DFT results

- Co2Ag2AlAs (P3m1): PET-OMat-S (machine-learned potential) C44 27.42 GPa
- trigonal PbHgSe2 (P3m1): PET-OMat-S+D3(BJ) (machine-learned potential) C44 4.74 GPa, isotropic Poisson ratio (VRH) 0.383
- hexagonal NaScNi4Si2 (P-6m2): PET-OMat-S (machine-learned potential) C44 26.25 GPa, isotropic Poisson ratio (VRH) 0.241, longitudinal wave speed cL in a polycrystal 4.971 km s⁻¹, shear sound speed (polycrystalline) 2.903 km s⁻¹, θD^el 385.9 K
- ZnHfO3 (R3c): SevenNet-l3i5 (machine-learned potential) C44 70.02 GPa, isotropic Poisson ratio (VRH) 0.288, longitudinal wave speed cL in a polycrystal 5.460 km s⁻¹, shear sound speed (polycrystalline) 2.981 km s⁻¹, θD^el 433.7 K
- tetragonal TiWIr2 (P4/mmm): MACE-MPA-0 (machine-learned potential) C44 69.71 GPa, isotropic Poisson ratio (VRH) 0.328, longitudinal wave speed cL in a polycrystal 4.734 km s⁻¹, shear sound speed (polycrystalline) 2.397 km s⁻¹, θD^el 325.2 K
- Mg3Zn4O7 (R3m), R3m order with 29% unlike pairs: MACE-MPA-0 (machine-learned potential) C44 38.19 GPa
- L12 ScGa3: r²SCAN C44 38.29 GPa, isotropic Poisson ratio (VRH) 0.281, longitudinal wave speed cL in a polycrystal 4.706 km s⁻¹, shear sound speed (polycrystalline) 2.598 km s⁻¹, θD^el 335.5 K
- erniggliite (Tl2As2SnS6): PET-MAD-S 1.6 (machine-learned potential) C44 9.57 GPa, isotropic Poisson ratio (VRH) 0.290, longitudinal wave speed cL in a polycrystal 3.136 km s⁻¹, shear sound speed (polycrystalline) 1.705 km s⁻¹, θD^el 191.0 K
- B1 HfN: DFT-LDA C44 130.4 GPa, isotropic Poisson ratio (VRH) 0.256, longitudinal wave speed cL in a polycrystal 6.194 km s⁻¹, shear sound speed (polycrystalline) 3.548 km s⁻¹, θD^el 525.7 K; vs experimental value: C44 150 GPa (rock salt), Poisson's ratio 0.28 (sound velocity), Debye temperature 291 K (NaCl type, 298 K, diffraction, X-ray Debye-Waller factors)
- hexagonal NaLaCu10 (P6/mmm): PET-OMat-S (machine-learned potential) C44 40.37 GPa
- ilmenite-type MnNiO3: GGA-PBE C44 95.97 GPa, maximum local spin moment 2.251 μ_B, isotropic Poisson ratio (VRH) 0.280, longitudinal wave speed cL in a polycrystal 7.540 km s⁻¹, shear sound speed (polycrystalline) 4.166 km s⁻¹, θD^el 653.7 K; vs experimental value: ordered moment 2.2 μB (for Mn, neutron diffraction)
- rhombohedral Mg2AsBr (R3m): MACE-MPA-0 (machine-learned potential) C44 5.76 GPa, isotropic Poisson ratio (VRH) 0.346, longitudinal wave speed cL in a polycrystal 3.916 km s⁻¹, shear sound speed (polycrystalline) 1.903 km s⁻¹, θD^el 206.3 K
- InBAsSb (P3m1): PBE+D3 (remark: doubtful) C44 29.91 GPa, isotropic Poisson ratio (VRH) 0.260, empirically estimated Vickers hardness 5.736 GPa, longitudinal wave speed cL in a polycrystal 4.488 km s⁻¹, shear sound speed (polycrystalline) 2.558 km s⁻¹, θD^el 297.4 K
- δ-AuSn (P63/mmc): MACE-MPA-0 (machine-learned potential) C44 16.49 GPa
- beta-MoSi2: PET-MAD-S 1.6 (machine-learned potential) C44 139.9 GPa
- tetragonal HfO2 (P42/nmc): PET-OMAD-S+D3(BJ) (machine-learned potential) C44 41.88 GPa, isotropic Poisson ratio (VRH) 0.307; vs experimental value: HfO2 (phase not stated): Poisson's ratio 0.2
- B5NP2As2 (R3m): PET-MAD-S 1.6 (machine-learned potential) C44 128.1 GPa
- WSe3 (Pm-3m): r²SCAN C44 19.50 GPa, isotropic Poisson ratio (VRH) 0.320, longitudinal wave speed cL in a polycrystal 4.651 km s⁻¹, shear sound speed (polycrystalline) 2.393 km s⁻¹, θD^el 257.8 K
- YSc2N3 (P-3m1): PET-MAD-S 1.6 (machine-learned potential) C44 146.5 GPa, isotropic Poisson ratio (VRH) 0.171, longitudinal wave speed cL in a polycrystal 8.580 km s⁻¹, shear sound speed (polycrystalline) 5.405 km s⁻¹, θD^el 765.3 K
- tetragonal Cs2AgYCl6 (P4/mmm): PET-MAD-S 1.6 (machine-learned potential) C44 7.20 GPa, isotropic Poisson ratio (VRH) 0.279, longitudinal wave speed cL in a polycrystal 3.268 km s⁻¹, shear sound speed (polycrystalline) 1.809 km s⁻¹, θD^el 189.1 K
- Cu (Fm-3m): GGA-PBEsol C44 93.86 GPa; vs experimental value: C44 75 GPa (from elastic measurements)
- Al, initial symmetry I4/mmm: GGA-PBE C44 36.72 GPa, E − E_fcc -5.82 meV atom⁻¹; vs experimental value: C44 28.4 GPa (fcc, single crystal, 298 K)
- B2 ScAl (Pm-3m): GGA-PBEsol C44 96.80 GPa, isotropic Poisson ratio (VRH) 0.269
- rhombohedral PbCdS2 (R-3m): PET-MAD-S 1.6 (machine-learned potential) C44 29.05 GPa, isotropic Poisson ratio (VRH) 0.331, longitudinal wave speed cL in a polycrystal 3.828 km s⁻¹, shear sound speed (polycrystalline) 1.924 km s⁻¹, θD^el 225.0 K
- wurtzite GaSb (P63mc): PBE+D3 C44 23.58 GPa, isotropic Poisson ratio (VRH) 0.252, empirically estimated Vickers hardness 4.418 GPa, longitudinal wave speed cL in a polycrystal 4.032 km s⁻¹, shear sound speed (polycrystalline) 2.322 km s⁻¹, θD^el 249.0 K; vs experimental value: GaSb (F-43m): Knoop hardness 450 kgf/mm², or 4.41 GPa (25 g load, orientation-dependent), longitudinal speed of sound 4.26 km/s (298 K), transverse speed of sound 2.52 km/s, Debye temperature 265 K (bulk value); GaSb (zincblende, F-43m): Poisson's ratio 0.31
- InGa4AlP6 (P3m1): GFN1-xTB (tight binding) C44 30.04 GPa, isotropic Poisson ratio (VRH) 0.281, empirically estimated Vickers hardness 5.497 GPa, longitudinal wave speed cL in a polycrystal 5.697 km s⁻¹, shear sound speed (polycrystalline) 3.142 km s⁻¹, θD^el 367.9 K
- Zn5S4Se (R3m): Stillinger-Weber (force field) C44 25.39 GPa
- ScPt3 (Pm-3m), on the lattice of ScGa3: GGA-PBE C44 74.76 GPa, isotropic Poisson ratio (VRH) 0.281, longitudinal wave speed cL in a polycrystal 3.729 km s⁻¹, shear sound speed (polycrystalline) 2.059 km s⁻¹, θD^el 263.1 K
- Pt2AlCu9 (P4/mmm): MACE-MPA-0 (machine-learned potential) C44 85.96 GPa
- W: revPBE C44 141.4 GPa, isotropic Poisson ratio (VRH) 0.289, longitudinal wave speed cL in a polycrystal 5.130 km s⁻¹, shear sound speed (polycrystalline) 2.796 km s⁻¹, θD^el 366.1 K; vs experimental value: C44 151 GPa (bcc, single crystal, 298 K), Poisson's ratio 0.29 (soft), longitudinal speed of sound 5180 m/s (298 K, annealed), transverse speed of sound 2.88 km/s, Debye temperature 383 K (compiled low-temperature limit)
- blue gold (AuIn2): GGA-PBEsol C44 25.05 GPa, isotropic Poisson ratio (VRH) 0.358, longitudinal wave speed cL in a polycrystal 3.147 km s⁻¹, shear sound speed (polycrystalline) 1.478 km s⁻¹, θD^el 173.6 K; vs experimental value: Debye temperature 187 K (CaF2 type, calorimetric, extrapolated to 0 K)
- rhombohedral ordered AgTa0.5Nb0.5O3 (R3): MACE-MPA-0 (machine-learned potential) C44 29.54 GPa, isotropic Poisson ratio (VRH) 0.357, longitudinal wave speed cL in a polycrystal 4.784 km s⁻¹, shear sound speed (polycrystalline) 2.256 km s⁻¹, θD^el 324.2 K